First-principles data

According to HSE06@PBE, a sheet of In3GaSe3S (Cm, monoclinic) (2L) has a conduction band minimum below the vacuum level of 4.32 eV.
According to PBEsol, neutral antisite Te on the Pt sublattice (Te_Pt) (next to 1 S, 3 Se and 2 Te) in Pt2SSe2Te (Cm, monoclinic) (36-atom host supercell) has an average DOS within approximately ±0.4 eV of the Fermi level of 0.297 states/eV per atom.
At the vdW-DF level, a neutral Se monovacancy (V_Se) (next to 3 Ti) in TiSnS2Se2 (P3m1, trigonal) (24-atom host supercell) (remark: doubtful) shows a net spin magnetization integrated over the cell of 2 μB and a maximum spin magnetic moment on a single atom of 0.601 μB.
At the HSE06@PBE level, Na6ZnS4 (P6_3mc, hexagonal) shows a calculated band gap of 3.23 eV. In experiments on it, the band gap is 3.47 eV (diffuse reflectance).
At the HSE06@PBE level, a sheet of PbSnO2 (P4mm, tetragonal) (2L) (remark: doubtful) shows a conduction band minimum below the vacuum level of 1.61 eV.
At the PBEsol level, the Fe3Co2Ni (110) surface (P4/mmm, tetragonal) (thickness t = 8.0 Å) shows a net spin moment of 2.08 μ_B/atom.
According to vdW-DF-cx, the Li3In (100) surface (I4/mmm, tetragonal) (thickness t = 8.4 Å) has an average DOS within approximately ±0.2 eV of the Fermi level of 0.444 states/eV per atom.
At the PBE level, NiRu3GeSi (Pmn21) (remark: doubtful: it includes the strain energy of another functional's geometry) shows an E_form of -0.19 eV per atom.
According to GFN1-xTB (tight binding), Al substituting for Si in Si4Ge3C (P-43m) (1 in 16) has an average DOS within approximately ±0.4 eV of the Fermi level of 0.265 states/eV per atom.
According to PW91, the In4AlP3As2 (11-20) surface (R3m, rhombohedral) (thickness t = 8.2 Å) (remark: doubtful: it includes the strain energy of another functional's geometry) has a specific surface energy of 0.50 J/m2.
According to PBE, the Al3As2Sb (11-20) surface (P3m1, trigonal) (thickness t = 8.3 Å) has a VBM depth below vacuum of 5.02 eV.
According to PBEsol, Pt2GeSi (Pm) has an average DOS within approximately ±0.4 eV of the Fermi level of 0.273 states/eV per atom.